Calculated properties

Within r²SCAN, perovskite BaZrS3 (space group Pnma) is found to have a calculated bandgap of 1.4 eV. Measurements on BaZrS3 (Pnma) find a band gap of 1.96 eV (orthorhombic perovskite, single crystal, 80 K, photoluminescence).